First-principles data

Formula & Space group & System & Theory & Result & experiment \\
\hline
hafnium nitride & No. 194 & - & PET-OMat-S (machine-learned potential) & G$_{Hill}$ 144.6 GPa; Young's modulus E in the Hill approximation 360.9 GPa; single-crystal elastic constant C11 459.9 GPa; single-crystal elastic constant C12 143.6 GPa; single-crystal elastic constant C13 117.7 GPa; single-crystal elastic constant C33 472.1 GPa & HfN (NaCl type, Fm-3m): Young's modulus 464 GPa; HfN (cubic, Fm-3m): shear modulus 202 GPa \\
alpha-quartz GeO2 & P3221 & - & PET-OMat-S (machine-learned potential) & average volume per atom 14.4 Å3/atom & volume 13.54 Å³/atom (298 K, diffraction) \\
ZrTaTi2Si4 & Pmm2 & at 3 GPa & PBEsol & cell parameter a 3.619 Å; b-axis lattice constant 7.527 Å; lattice parameter c 4.419 Å; mass per unit volume 6.625 g/cc; average nearest-neighbor distance 2.581 Å; shortest center-to-vertex distance in the Ta coordination polyhedron 2.663 Å & - \\
Cd$_{3}$ZnSe$_{2}$Te$_{2}$ & No. 156 & - & Stillinger-Weber (force field) & single-crystal elastic constant C44 19.15 GPa; Poisson's ratio from the Hill-averaged bulk and shear moduli 0.305; v$_{L}$ (polycrystal) 3.664 km s⁻¹; aggregate shear-wave velocity V$_{S}$ 1.941 km s⁻¹; elastic Debye temperature θ$_{D}$ 209.8 K & - \\
TaNbCN & No. 174 & uniaxial [0001] strain of +2% & WC & N(E) within ~0.4 eV of E$_{F}$ 0.354 states/eV per atom & - \\
MnSnTa$_{2}$O$_{8}$ & No. 12 & - & PBEsol & shortest center-to-vertex distance in the Sn coordination polyhedron 2.028 Å; longest center-to-vertex distance in the Sn coordination polyhedron 2.077 Å & - \\
Ti$_{4}$InAlC$_{2}$ & No. 187 & under biaxial strain of +3% in the (0001) plane & r²SCAN & N(E) within ~0.2 eV of E$_{F}$ 0.300 states/eV per atom & - \\
magnesium hydride & No. 74 & starting from the C2/m structure & LDA & energy relative to the rutile phase 150.2 meV atom⁻¹ & - \\
gallium vanadate & No. 119 & - & revTPSS & calculated electronic band gap 0.52 eV & - \\
AgAlS2 & P3m1 & -1% uniaxial strain along [1-100] & GW (G0W0@PBE) & calculated electronic band gap 2.77 eV & unstrained AgAlS2 (I-42d): band gap 3.13 eV (single crystal, room-temperature gap) \\
ZrIr4Ag & F-43m & - & SevenNet-l3i5 (machine-learned potential) & incompressibility 233 GPa & - \\
BaCaTi2O6 & P4/mmm & +0.5% biaxial strain in the (001) plane & rigid-ion Morse (force field) & average volume per atom 12.2 Å3/atom & - \\